{"compound": "2H-MoTe2", "space_group": "P63/mmc", "system": "+1% uniaxial strain along [0001]", "method": "r2SCAN+rVV10+SOC", "average volume per atom [Å³ per atom]": 25.9, "experimental value": "unstrained MoTe2 (P63/mmc): volume 24.96 Å³/atom (diffraction)"}
{"compound": "ordered HgS₀.₂₅Se₀.₇₅", "space_group": "No. 47", "method": "HSE06 hybrid DFT", "average volume per atom [Å³ per atom]": 22.9}
{"compound": "ZnRhHf₄", "space_group": "No. 123", "system": "+3% biaxial strain in the (001) plane", "method": "TM", "average volume per atom [Å³ per atom]": 19.1}
{"compound": "YGe₂", "space_group": "No. 139", "method": "r2SCAN meta-GGA", "average volume per atom [Å³ per atom]": 23.3}